Crystal & Symmetry & Theory & Remark & Result & measured \\
\hline
cubic Sn₂Sc₆C & Fm-3m & r²SCAN & - & Fermi-level density of states 0.89 per eV per atom & - \\
Pd6AgAs & C2/m & r²SCAN & - & resistivity–mean free path product along the worst axis 14.3 ×10⁻¹⁶ Ω m² & - \\
orthorhombic AuZr₄C₂ & Cmcm & r²SCAN & - & Im ε_inter at ħω = 3 eV 11; Im ε_inter at ħω = 5 eV 8.9 & - \\
monoclinic NpSc₂CuO₈ & C2/m & r²SCAN & Its Cu is formally divalent, but has no moment here. Opposed spins weren't tried, and may lie lower and have a far wider gap, so this state and its values may be false & E_form -2.6 eV atom⁻¹ & - \\
tetragonal Ru₃Ba₄O₁₀ & I4/mmm & r²SCAN & metallic, and in good metals electrons carry most of the heat & bulk/shear modulus ratio 1.91; speed of longitudinal sound waves 5.89 km s⁻¹; transverse wave speed cT 3.27 km s⁻¹; average elastic wave velocity vm 3.64 km s⁻¹; characteristic Debye temperature Θ 451 K; minimum lattice thermal conductivity 1.2 W/m·K & Ru3Ba4O10 (Cmce): Debye temperature 317 K (polycrystal, calorimetric, heat capacity) \\
Ca(HF2)2 & Fddd & r²SCAN & - & bandgap pressure coefficient αP 90.8 meV/GPa; calculated change in band gap per unit volumetric strain -5.15 eV; calculated dE_g^dir/d ln V -5.15 eV; bulk modulus (K) 56.7 GPa & - \\
CsBF4 & Pnma & r²SCAN & - & mean atomic volume 18 A^3/atom & volume 18.12 Å³/atom (diffraction) \\
tetragonal In₂ZnRh₄Y & P4/mmm & r²SCAN & - & resistivity–mean free path product along the worst axis 28.8 ×10⁻¹⁶ Ω m² & - \\